DFT results

Cr<sub>2</sub>Co<sub>5</sub>NiS<sub>8</sub> [I-4m2]; OFR2 (remark: doubtful: it includes the strain energy of another functional's geometry); formation energy -0.53 eV per atom
Ni<sub>3</sub>B (1 0 0) surface [Cmcm], 5.4 Å thick layer; DFT-PBEsol; work function 4.98 eV
RbBaHgBi [F-43m]; MS-PBEl; computed smallest direct gap 1.094 eV
Rh<sub>5</sub>Ni [P4/mmm]; DFT-PBEsol; bulk modulus 284 GPa
ZnPb3S4 [Pm-3m]; DFT-PBEsol (remark: doubtful: the cell and its end members may not have kept one structure); energy of mixing from PbS and ZnS in the Fm-3m structure 136.2 meV/atom
Fe<sub>3</sub>Co<sub>4</sub>NiB<sub>4</sub> [Cmm2], Zn incorporated on the Fe sublattice (next to 4 B, 8 Co, 1 Fe and 2 Ni), 1 of 9 replaced; DFT-PBEsol; density of states within about 0.4 eV of the Fermi level 0.878 states/eV per atom; spin polarisation near the Fermi level -33.23 %; net spin moment of the cell 24.27 μB; largest spin moment on one atom 1.922 μB
Ti8Sn [I4/mmm], neutral Sn-on-Ti antisite (next to 2 Sn and 10 Ti), 27-atom cell, Sn-rich; DFT-PBEsol; formation energy -0.71 eV
Cd<sub>2</sub>ZnSSe<sub>2</sub> (11-20) surface [P3m1], 10.3 Å thick layer; DFT-PBEsol; surface energy 0.36 J/m²
Po [R-3m], (10-10) surface, 12.4 Å film; DFT-PBEsol; surface energy 0.30 J/m²
ScHfTaO<sub>6</sub> [P4<sub>2</sub>nm]; DFT-HSE06; computed smallest direct gap 5.225 eV
C14 Laves phase KAg<sub>2</sub> (10-10) surface, 5.0 Å thick layer; DFT-HSE06 (remark: doubtful); density of states within about 0.2 eV of the Fermi level 0.286 states/eV per atom
B3 ZnO, Pt incorporated on the Zn sublattice, 1 of 16 replaced; r2SCAN+rVV10; largest spin moment on one atom 1.117 μB
In<sub>8</sub>PAs<sub>7</sub> [R3m]; r2SCAN+D3(BJ)-ATM; formation energy -0.37 eV per atom
V<sub>4</sub>AuCuC<sub>2</sub> (11-20) surface [P-6m2], 7.2 Å thick layer; DFT-r2SCAN; mean distance to the nearest neighbour 2.101 Å; distance between the film's outermost nuclei 6.230 Å; shortest distance between two atoms 1.879 Å
K<sub>2</sub>Cd<sub>2</sub>F<sub>2</sub>Br<sub>3</sub>Cl [Pm]; DFT-PBEsol; mean electron effective mass 0.42 electron masses
GdP [Fm-3m], (110) surface, 10.0 Å film; DFT-HSE06 (remark: doubtful: it includes the strain energy of another functional's geometry); surface energy 1.55 J/m²
CaLa<sub>3</sub>Pd<sub>12</sub> [P4/mmm]; DFT-r2SCAN; density of states within about 0.4 eV of the Fermi level 0.419 states/eV per atom
In<sub>2</sub>Al<sub>3</sub>GaP<sub>4</sub>As<sub>2</sub> [C2]; PET-OMAD-S (machine-learned potential); volume 22.7 Å³ per atom
LaAg<sub>2</sub>Al<sub>3</sub> [P6/mmm], neutral Ag monovacancy, 36-atom supercell, referenced to the pure elements; DFT-PBEsol; formation energy 0.84 eV
TiNbFe4 [F-43m], Os substituting for Fe, 1 in 16; DFT-PBEsol; density of states within about 0.4 eV of the Fermi level 1.292 states/eV per atom; spin polarisation near the Fermi level -9.13 %; net spin moment of the cell 12.2 μB; largest spin moment on one atom 1.126 μB
Ca4N2ClI [R-3m]; DFT-r2SCAN; computed band gap 2.69 eV
KGeVCl<sub>6</sub> (11-20) surface [P312], 9.8 Å thick layer; DFT (LDA); net magnetic moment 0.22 μB per atom
HMnNiO3 [Cmc21], neutral Ni vacancy, 24-atom cell; DFT-r2SCAN; net spin moment of the cell 2 μB; largest spin moment on one atom 3.284 μB
epsilon-Mn<sub>4</sub>N, Ag incorporated on the Mn sublattice (12-fold site), 1 of 32 replaced; optPBE-vdW (remark: doubtful: it includes the strain energy of another functional's geometry); substitution energy -0.43 eV
RbNaMgO2 [C2/c], (001) surface, 9.3 Å film; HLE16; electron affinity 1.37 eV
AgZnVO<sub>4</sub> [I-4]; DFT-PBEsol; mean electron effective mass 1.35 electron masses
InGa<sub>3</sub>P<sub>2</sub>As<sub>2</sub> [P3m1], neutral Ga monovacancy (next to 3 As and 1 P), supercell size: 32 atoms; PBE0 (remark: doubtful: a hybrid seldom loses a moment, so this one has probably kept a false state from its start); computed widest gap near the Fermi level 0.986 eV; computed gap between filled and empty levels 0.000 eV; net spin moment of the cell 0.000 μB; largest spin moment on one atom 0.000 μB
anatase TiO<sub>2</sub> [I4<sub>1</sub>/amd], As incorporated on the O sublattice, 1 of 20 replaced; HISS; computed widest gap near the Fermi level 2.073 eV; computed gap between filled and empty levels 2.073 eV; net spin moment of the cell 1 μB; largest spin moment on one atom 0.455 μB [observed: undoped TiO2 (anatase, I41/amd): band gap 3.14 eV (powder, single-beam photoacoustic spectroscopy)]
ScZrBi, (001) film, about 8 Å thick (on the ordered crystal's own axes), with Li for the outermost Sc; DFT-HSE06; computed band gap 0.00 eV
Hf<sub>2</sub>TaSe<sub>3</sub>Te<sub>3</sub> [P1]; HSE06+D3(BJ); computed band gap 0.00 eV
Sc<sub>3</sub>Ru<sub>2</sub>Pt, (101)-cut slab, thickness ≈ 12 Å, indexed as {310} in the underlying cubic cell, Co substituted for the outermost Ru; DFT-r2SCAN; net magnetic moment 0.12 μB per atom
Sc<sub>5</sub>Te<sub>3</sub> [P6<sub>3</sub>/mcm]; SOGGA; density of states within about 0.4 eV of the Fermi level 0.840 states/eV per atom